K1 Mn1 O4 Sb1 (R-3, no. 148) by PBE+U → magnetic moment per atom 0.00 Bohr magnetons per atom
Cu2O (red copper oxide) (Pn-3m, no. 224), (001)-plane biaxial strain: +2.4%, cell clamped out of plane by DFT (PBEsol) → lowest zone-center optical phonon frequency (negative if imaginary) 66.62 1/cm
Cd1 O6 Pb5, free-standing 2D crystal by HSE06@PBE → calculated band gap Eg 3.26 eV
Ca3 Pb1 (Pm-3m, no. 221), uniaxial [001] strain of -1.6% by DFT (PBEsol) → density ρ 4.402 g cm⁻³, avg. NN distance rNN 3.510 Å, d_min(Pb–first shell) 3.510 Å, longest Pb bond length in the first coordination shell 3.546 Å, average Poisson strain 0.440 %
Ga2 In1 N3 (P3m1, no. 156), uniaxial [1-100] strain of -2.4% by DFT (PBEsol) → calculated direct gap Eg,dir 0.345 eV
rock-salt GaAs (Fm-3m) by PBEsol+D3 (remark: without LO-TO splitting) → top zone-centre optical mode 140 1/cm; vs experiment: GaAs (F-43m): highest zone-centre phonon 269.1 cm⁻¹ (polycrystal, 295 K, micro-Raman)
CrN (I4/mmm), -0.5% biaxial strain in the (001) plane by DFT (PBEsol) → magnetic moment per atom 0.00 Bohr magnetons per atom
Cu1 Rh1 (Pm-3m, no. 221) by r2SCAN meta-GGA (remark: doubtful: it includes the strain energy of another functional's geometry) → relative total energy (Pmma phase taken as zero) 29.14 meV/atom
PVO4 (I41/a) by PBE+U (remark: doubtful) → average electron effective mass 3.57 m0
S4 Sn1 V1 (P-3m1, no. 164) by DFT-LDA (remark: doubtful: it includes the strain energy of another functional's geometry) → ΔEf -0.70 eV atom⁻¹
Al1 Ga2 In1 O6 (R3, no. 146), uniaxial [0001] strain of -3% by HSE06@PBE → calculated band gap Eg 4.42 eV
Co3 Cu1 (Cmmm, no. 65) by WC → calculated band gap Eg 0.00 eV
rutile vanadium(IV) oxide, spin polarization neglected by DFT (PBE) → volume 9.9 Å³ per atom; vs experiment: VO2 (P42/mnm): volume 9.77 Å³/atom (diffraction)
ThCu2H2 (P6/mmm) by r2SCAN meta-GGA → lowest zone-center optical phonon frequency (negative if imaginary) -106.5 1/cm
HfO2 (hafnium(IV) oxide) (Pa-3, no. 205) by r2SCAN meta-GGA → bulk modulus 256 GPa; vs experiment: HfO2 (PbCl2 type, Pnma): bulk modulus 340 GPa
Cd1 O6 Sc2 Zn2 (R3m, no. 160) by MACE-MPA-0+D3(BJ) (machine-learned potential) → volume 13.0 Å³ per atom
SiNi3 (Pm-3m) by DFT (PBEsol) (remark: doubtful) → density of states N(E) averaged over approximately EF ± 0.2 eV 0.452 states/eV per atom
1T-platinum(IV) selenide, (0001) biaxial strain, ε = +1% by PBE+D3(BJ) → lowest zone-center optical phonon frequency (negative if imaginary) 157.1 1/cm
TmCd (Pm-3m), on the lattice of TmZn by DFT-LDA → mean Fermi speed 0.730 10⁵ m/s, spin polarisation near the Fermi level -88.93 %, highest spin magnetic moment among all atomic sites 1.230 Bohr magnetons
WMoS2Se2 (P3m1), +3% biaxial strain in the (0001) plane by rSCAN → calculated direct gap Eg,dir 1.212 eV; vs experiment: WMoS2Se2 (alloy, P63/mmc): optical gap 1.74 eV (nanostructure, UV-Vis absorbance)
BaTaPO2 (P4/mmm) by MACE-MPA-0 (machine-learned potential) → isotropic shear modulus μ (Hill approximation) 61.20 GPa, modulus of elasticity (Hill average) 156.6 GPa, elastic stiffness c11 218.3 GPa, elastic stiffness c12 113.5 GPa, elastic stiffness c13 40.22 GPa, elastic stiffness c33 245.2 GPa
MnVP2 (Pmn21), -3% uniaxial strain along [100] by DFT-LDA → density of states N(E) averaged over approximately EF ± 0.2 eV 0.815 states/eV per atom
Fe2 Ni1 Pt1 (Pmmm, no. 47), (010) biaxial strain, ε = -1.6% by DFT-LDA → density of states N(E) averaged over approximately EF ± 0.2 eV 0.806 states/eV per atom, mean Fermi speed 3.280 10⁵ m/s, spin polarisation near the Fermi level -11.95 %, highest spin magnetic moment among all atomic sites 2.540 Bohr magnetons
Mg1 O6 Sn5 (P4mm, no. 99) by DFT (PBE) → calculated direct gap Eg,dir 1.607 eV
Cu2WS4 (copper tungsten sulfide), free-standing 2D crystal, in-plane εxx = εyy = +2% by HSE06 hybrid DFT → electron affinity 4.19 eV
Mg3Cd3S4Se2 (Cm) by DFT (PBEsol) → volume 19.6 Å³ per atom
Ga1 Sb1 Se3 (R3m, no. 160), pressurized to 8 GPa by DFT (PBEsol) → volume 20.3 Å³ per atom
Pb3 S2 Se1 Sn3 Te3 (Cm, no. 8) by DFT-LDA (remark: doubtful: it includes the strain energy of another functional's geometry) → ΔEf -0.37 eV atom⁻¹
Pb2InNbO6 (PIN) (Amm2, no. 38) by revPBE → calculated direct gap Eg,dir 2.913 eV
C1 Ge2 Si1 (P-4m2, no. 115) by PBEsol+D3(BJ) → density of states N(E) averaged over approximately EF ± 0.2 eV 0.058 states/eV per atom
AuBiTe2O8 (P2), at 12 GPa by HSE06 hybrid DFT (remark: doubtful: the step to a band edge, which was taken from another method's bands, may not hold here) → calculated direct gap Eg,dir 0.558 eV
SiC (carborundum) (C2/m, no. 12) by DFT (PBEsol) → minimum pair distance r_min around Si sites 1.880 Å